## body-centered cubic columbium, +1.5% uniaxial strain along [001]
DFT-r2SCAN results
computed energy band gap: 0.00 eV
measured: unstrained Nb (Im-3m): band gap 0 eV (a metal, no gap)

## Gd₂MnNi₂ (Immm)
DFT-HSE06 results
remark: doubtful: it relaxed to a cell whose proportions differ from the given one's by over 8%
computed energy band gap: 0.00 eV

## WCr₅ (Cmmm)
DFT-r2SCAN results
remark: doubtful
computed energy band gap: 0.00 eV

## Cs₂BaMg₂S₄ (C2/m)
r²SCAN+D3(BJ)-ATM results
computed energy band gap: 3.09 eV

## Cu₂ZnI₄ (I-42m), -1% uniaxial strain along [100]
GW (G0W0@r²SCAN) results
computed energy band gap: 2.86 eV
measured: Cu2ZnI4 (I-42m): band gap 3.1 eV (film, optical absorption)

## PbMgSnS₃ (P3m1)
DFT-HSE06 results
computed energy band gap: 0.50 eV

## boron monophosphide (Fmm2)
GW (G0W0@HSE06) results
computed energy band gap: 0.73 eV
measured: BP (F-43m): band gap 2.0 eV (298 K)

## Hg₅S₂SeTe₂ (C2/m), on the lattice of Sn5S2SeTe2
DFT-PBEsol results
computed energy band gap: 0.00 eV

## MgAlGaSnAs₄ (I-4), at 3 GPa
DFT-r2SCAN results
computed energy band gap: 1.49 eV

## Al₇P₆As (R3m)
PBEsol0 results
computed energy band gap: 2.55 eV

## GeTiO₄ (Cc)
DFT-HSE06 results
computed energy band gap: 6.04 eV

## ordered Si₀.₇₅Ge₀.₂₅Cl₂ (Pm)
GW (G0W0@HSE06) results
computed energy band gap: 4.18 eV

## Na₂PbCdCl₆ (R3), +1.5% uniaxial strain along [1-100]
DFT (LDA) results
computed energy band gap: 3.22 eV

## wurtzite beryllium selenide
r²SCAN+D3(BJ) results
computed energy band gap: 3.72 eV
measured: BeSe (F-43m): band gap 4.2 eV

## Mg₂SnS₃O (Cm), +1.8% shear strain between [001] and [010]
DFT-HSE06 results
computed energy band gap: 1.33 eV

## Pt₆SnPb₅ (R32), -1.5% biaxial strain in the (0001) plane
rev-vdW-DF2 results
computed energy band gap: 0.00 eV